DFT results

Task: estimate the HSE06 hybrid DFT result for tetragonal CaTaGe (No. 129).
Answer: density of states within about 0.2 eV of the Fermi level 0.388 states/eV per atom

Task: estimate the DFT-LDA result for tetragonal AgGaSiSe$_{4}$ (No. 82).
Answer: volume 22.9 Å³ per atom

Task: estimate the HLE17 result for trigonal RbIrTe$_{2}$ (No. 164).
Answer: mean electron mass 0.35 electron masses

In the lab, ZrS2 (P-3m1) shows a band gap of 1.82 eV.
Task: estimate the LC-ωPBE result for 1T-zirconium disulfide.
Answer: calculated band gap 6.30 eV

Task: estimate the r2SCAN meta-GGA result for orthorhombic GaAlB$_{2}$Sb$_{4}$ (No. 38).
Answer: lowest optical phonon at the zone centre (negative if imaginary) 56.30 cm⁻¹

Task: estimate the HSE06 hybrid DFT result for rocksalt cadmium oxide (-0.75% equibiaxial strain in (110)).
Answer: lowest optical phonon at the zone centre (negative if imaginary) 245.2 cm⁻¹

Task: estimate the BEEF-vdW result for tetragonal NiIn$_{2}$ (No. 123).
Answer: bulk modulus 68 GPa

Q: What does HSE06 hybrid DFT give for orthorhombic SrMgLa$_{2}$ (No. 25) (remark: without LO-TO splitting)?
A: The top optical phonon is 169 cm⁻¹.

Task: estimate the r2SCAN+rVV10 result for monoclinic Tl$_{4}$I$_{3}$Cl (No. 8).
Answer: volume 36.5 Å³ per atom

In the lab, unstrained Al2O3 (C2/m) shows a volume of 9.37 Å³/atom (diffraction).
Q: What does PET-OMAD-S (machine-learned potential) give for theta-alumina (No. 12) (uniaxial strain ε = +0.8% along [100])?
A: The volume is 9.5 Å³ per atom.

Task: estimate the HSE06 hybrid DFT result for triclinic Na$_{2}$HgGeTeSSe$_{2}$ (No. 1).
Answer: calculated smallest direct gap 1.433 eV and hole mass (harmonic mean over directions) 0.816 m_e

Q: What does r2SCAN meta-GGA give for rhombohedral RaSrSTe (No. 160) (uniaxial strain ε = +2% along [0001])?
A: The mean transverse strain is -0.605 %.

Q: What does PET-OMat-S (machine-learned potential) give for tetragonal WRu$_{3}$Al$_{2}$ (No. 123) (-1% equibiaxial strain in (100))?
A: The lowest optical phonon at the zone centre (negative if imaginary) is 103.5 cm⁻¹.

When unstrained ZnTe (cubic, F-43m) is measured, the band gap is 2.26 eV (300 K).
Q: What does WC give for hexagonal zinc telluride (No. 181) (+2.4% biaxial strain parallel to (11-20), zero out-of-plane strain) (remark: doubtful: the gap is so narrow that the bands may be crossed or inverted)?
A: The calculated smallest direct gap is 0.155 eV.

Task: estimate the HSE06 hybrid DFT result for WNi2 (P6/mmm).
Answer: elastic constant C13 139.5 GPa, elastic constant C33 601.9 GPa, elastic constant C44 62.98 GPa, Poisson's ratio (Hill average) 0.337, longitudinal speed of sound in a polycrystal 5.468 km/s and transverse speed of sound in a polycrystal 2.710 km/s

Q: What does HSE06 hybrid DFT give for trigonal Ge$_{3}$C (No. 164)?
A: The volume is 17.1 Å³ per atom.

Task: estimate the HSE06 hybrid DFT result for tetragonal Mn$_{2}$InGa (No. 123).
Answer: density of states within about 0.2 eV of the Fermi level 0.335 states/eV per atom, spin polarisation near the Fermi level -8.21 % and largest spin moment on one atom 4.375 μB

Q: What does r2SCAN meta-GGA give for orthorhombic Sc$_{2}$SSe$_{2}$ (No. 71) (P = 1 GPa)?
A: The volume is 22.9 Å³ per atom.

Task: estimate the DFT (PBEsol) result for rhombohedral aluminum monoxycarbide (No. 166).
Answer: calculated smallest direct gap 0.605 eV

Q: What does DFT (PBEsol) give for orthorhombic SrCa$_{3}$Te$_{2}$S$_{2}$ (No. 65) (-0.75% equibiaxial strain in (001))?
A: The energy relative to the unstrained cell is 0.940 meV/atom and the mean in-plane stress, positive in tension is -0.723 GPa.

Q: What does MACE-MPA-0 (machine-learned potential) give for orthorhombic CsTlTaSI$_{5}$ (No. 44) (remark: doubtful: it relaxed to a cell whose proportions differ from the given one's by over 8%)?
A: The energy of formation is -0.93 eV per atom.

Task: estimate the HSE06 hybrid DFT result for rhombohedral In$_{7}$N$_{2}$P$_{4}$As (No. 160) (uniaxial strain ε = -0.75% along [11-20]).
Answer: calculated smallest direct gap 0.208 eV, energy relative to the unstrained cell 0.022 meV/atom and uniaxial stress, positive in tension -0.626 GPa

Task: estimate the GAM result for trigonal In$_{5}$AlP$_{4}$Sb$_{2}$ (No. 156).
Answer: volume 28.9 Å³ per atom

Q: What does optB88-vdW give for monoclinic LiSbS (No. 11)?
A: The calculated band gap is 0.00 eV.